crystal & symmetry & system & experiment & theory & remark & result \\
\hline
Sc$_4$Pd$_2$AuIn & R-3m, #166 & - & - & r2SCAN meta-GGA & - & density of states within about 0.2 eV of the Fermi level 0.661 states/eV per atom \\
(010)-oriented SbAlTe$_3$ surface & P2$_1$/m, #11 & slab thickness = 8.1 Å & - & HSE06 hybrid DFT & - & calculated band gap 1.78 eV \\
Sc$_5$AlN$_6$ & Pmmm, #47 & neutral missing Al atom (V$_{Al}$), 48-atom simulation cell & - & DFT (PBEsol) & doubtful & net spin moment of the cell 0.268 μB; largest spin moment on one atom 0.041 μB \\
MoSeTe & Imm2 & Bi substituting for Se (site 2 of 2), 1 in 8 & - & r2SCAN meta-GGA & doubtful: the moment doesn't fit the electron count, so bands are partly filled on this k-mesh & calculated widest gap near the Fermi level 0.566 eV; calculated gap between filled and empty levels 0.000 eV \\
Be$_2$ZnSe$_3$ & Cc, #9 & - & - & DFT (PBEsol) & - & energy of formation -0.75 eV per atom \\
La$_2$Rh$_4$AgAs$_3$ & C222, #21 & Pt substitutional on Rh (Pt$_{Rh}$) (site 2 of 3), 1 out of 12 & - & PET-OMat-S (machine-learned potential) & - & substitution energy 0.28 eV \\
(010)-oriented La$_2$PtSi$_2$ surface & C2/m, #12 & slab thickness = 8.6 Å & - & r2SCAN meta-GGA & - & density of states within about 0.2 eV of the Fermi level 0.641 states/eV per atom \\
(11-20)-oriented CaScB$_4$ surface & P6/mmm, #191 & slab thickness = 7.9 Å & - & r2SCAN meta-GGA & - & surface energy 2.17 J/m² \\
ScZr$_9$In$_2$ & P4/mmm, #123 & neutral Zr-on-In antisite defect (Zr$_{In}$), 24-atom simulation cell & - & r2SCAN meta-GGA & - & mean outward shift of the defect site's first shell of neighbours -0.003 Å; largest shift of a host atom 0.059 Å \\
LaAgCdP2 & P3m1 & Co substituting for Ag, 1 in 9 & - & DD-r2SCANH & - & calculated widest gap near the Fermi level 1.290 eV; calculated gap between filled and empty levels 1.290 eV; net spin moment of the cell 2 μB; largest spin moment on one atom 1.911 μB \\
Al$_3$GaSi$_2$O$_{10}$ & Cm, #8 & - & - & DFT (PBEsol) & - & static permittivity 13.3 \\
wurtzite-stannite MgCu$_2$SiS$_4$ & - & Sc substitutional on Cu (Sc$_{Cu}$), 1 out of 8 & undoped MgCu2SiS4 (Pmn21): band gap 3.2 eV (powder, UV/Vis/NIR diffuse reflectance) & HSE06 hybrid DFT & - & calculated widest gap near the Fermi level 1.948 eV; calculated gap between filled and empty levels 0.268 eV; net spin moment of the cell 2 μB; largest spin moment on one atom 0.686 μB \\